Simulation summary

Crystal; Symmetry; System; Functional; Remark; Result; expt.
β-Si3N4; P63/m; -; HSE06+D3(BJ); -; calculated smallest direct gap 5.966 eV; Si3N4 (cubic spinel, Fd-3m): band gap 4.8 eV (powder, soft X-ray absorption and emission spectroscopy)
Ba₃CoTa₂O₉ (barium cobalt tantalate); C2/m; -; PBE+U; -; volume 14.0 Å³/atom; -
Pb₄Zn₄CoLu₂; Pmm2; -; PBE; -; formation energy -0.08 eV/atom; -
MoWS₂Se₂; P3m1; at p = 1.5 GPa; PBE+D3(BJ); -; change in volume -2.579 %; -
Al₄P₃Sb; R3m; -1% strain applied along the [0001] axis; PET-MAD-S 1.6+D3(BJ) (machine-learned potential); -; volume 22.1 Å³/atom; -
anatase titanium(IV) oxide; I4₁/amd; +2% biaxial strain parallel to (001); PBEsol; -; volume 11.4 Å³/atom; unstrained TiO2 (I41/amd): volume 11.36 Å³/atom (diffraction)
Al₃BiO₆; R3; -; SevenNet-0+D3(BJ) (machine-learned potential); -; formation energy -2.57 eV/atom; -
NbTiBa₂O₆; P3̄m1; -; PBEsol; doubtful; density of states at the Fermi level 0.081 states/eV per atom; -
AlFeBi₂O₆; R3̄; -; PBE; doubtful; electron effective mass 2.85 m_e; -
Al₂Sc₂InYN₆; C2; -; GW (G0W0 from PBE); -; calculated smallest direct gap 3.199 eV; -
InPO₄ (indium orthophosphate); Pnma; -2.4% strain applied along the [010] axis; PET-OMAD-S (machine-learned potential); -; "energy relative to the unstrained cell 2.868 meV/atom; uniaxial stress, positive in tension -3.076 GPa"; -
Sn₃Al₃Zr₁₀; P6̄2m; -; r2SCAN; -; density of states within about 0.4 eV of the Fermi level 0.609 states/eV per atom; -
AlGa₃N₃P; P3m1; shear strain of +1.5% between the [112̄0] and [11̄00] directions; PET-MAD-S 1.6 (machine-learned potential); -; "energy relative to the unstrained cell 0.693 meV/atom; shear stress 1.137 GPa"; -
NbSnPtS6; Cm; -1.6% biaxial strain in the (010) plane; PBE+D3(BJ); -; "density of states within about 0.2 eV of the Fermi level 0.411 states/eV per atom; energy relative to the unstrained cell 3.125 meV/atom; mean in-plane stress, positive in tension -1.436 GPa"; -
ZnSnTe₂; I4/mcm; -; PBE; -; formation energy 0.07 eV/atom; -
KAgMnS2; I-4m2; -; PBE; not the ground state; "hole mass (harmonic mean over directions) 1.670 m_e; largest spin moment on one atom 4.082 μB"; -
SnHfZn₂O₆; R3; +2% biaxial strain parallel to (0001), zero out-of-plane strain; PBE; doubtful: the cells may differ in a second way, such as a distortion that only some of them made, so their differences needn't come from the stated change; calculated band gap 2.36 eV; -
PtCo3Ge2Si2; Pm; at 12 GPa; r2SCAN; -; "lattice constant a 5.227 Å; lattice constant b 3.185 Å; lattice constant c 5.920 Å; density 9.657 g/cm³; mean distance to the nearest neighbour 2.282 Å; shortest distance from Pt to its first shell of neighbours 2.395 Å"; -
Ga₂Gd₂Ge₅; C2/m; -; PBE+U; -; calculated gap between filled and empty bands at the mesh's k-points, which can be wider than the band gap (0 if under 0.1 eV) 0.00 eV; -
cubic Cs3AlF6; Fm-3m; -1% uniaxial strain along [111]; MACE-MPA-0 (machine-learned potential); -; "energy relative to the unstrained cell 0.186 meV/atom; uniaxial stress, positive in tension -0.287 GPa"; -
MnCd₃MgO₆; R3̄c; -; r2SCAN; -; magnetic moment 0.00 μB/atom; -
BiPF₁₀; P1̄; -; PBE+D3(BJ); -; volume 14.9 Å³/atom; -
cubic lanthanum aluminum oxide; Pm3̄m; -1.5% strain applied along the [111] axis; LDA; -; "energy relative to the unstrained cell 3.200 meV/atom; uniaxial stress, positive in tension -6.293 GPa"; -
W2Mo2STe7; Pm; +2% uniaxial strain along [100]; PBE; -; calculated band gap 0.56 eV; -
SiGe; Pmma; -; PBE; -; calculated smallest direct gap 0.593 eV; -
ReMoS₄; P6̄m2; at p = 1.5 GPa; LDA; -; density of states within about 0.2 eV of the Fermi level 0.522 states/eV per atom; -
SnFe₂PbO₆; R3; shear strain of +2.25% between the [11̄00] and [112̄0] directions; PBEsol; -; largest spin moment on one atom 3.739 μB; -
ZrCrAgTe₄; P2/m; -; SevenNet-l3i5 (machine-learned potential); -; "shear modulus (Hill average) 10.90 GPa; Young's modulus (Hill average) 29.46 GPa; Poisson's ratio (Hill average) 0.351; longitudinal speed of sound in a polycrystal 2.738 km/s; transverse speed of sound in a polycrystal 1.311 km/s; elastic Debye temperature 143.7 K"; -
TaWSe₂Te₂; P6̄m2; -; rev-vdW-DF2; -; density of states within about 0.2 eV of the Fermi level 0.704 states/eV per atom; -
Pb₂SeTe; R3̄m; -; PBE; -; volume 32.6 Å³/atom; -
Sc2Se2Te; -; sheet, +1.2% biaxial strain in its plane; r2SCAN; -; "hole mass (harmonic mean over directions) 0.212 m_e; energy relative to the unstrained cell 2.639 meV/atom; mean in-plane stress, positive in tension 1.250 N/m"; -
FeB-type manganese monoboride; Pnma; -; PBE; doubtful: it includes the strain energy of another functional's geometry; formation energy -0.51 eV/atom; formation enthalpy -75.3 kJ/mol, or -0.39 eV/atom (orthorhombic, 298.15 K)